{"formula": "K2LiInAs2", "sg": "Cmce", "xc": "HSE06 hybrid DFT", "lattice parameter a [Å]": 12.89, "length of lattice vector b [Å]": 15.66, "c [Å]": 6.396, "mass per unit volume [g/cm³]": 3.599, "mean NN distance [Å]": 2.948, "shortest interatomic contact [Å]": 2.703, "observed": "a = 12.853, b = 15.514, c = 6.392 Å (diffraction, on the paper's own axes)"}
{"formula": "GaCo3", "case": "(100) slab, thickness: approx. 7 Å", "xc": "GGA-PBEsol", "lattice parameter a [Å]": 3.602, "length of lattice vector b [Å]": 6.772, "mean NN distance [Å]": 2.407, "thickness excluding van der Waals radii [Å]": 5.626}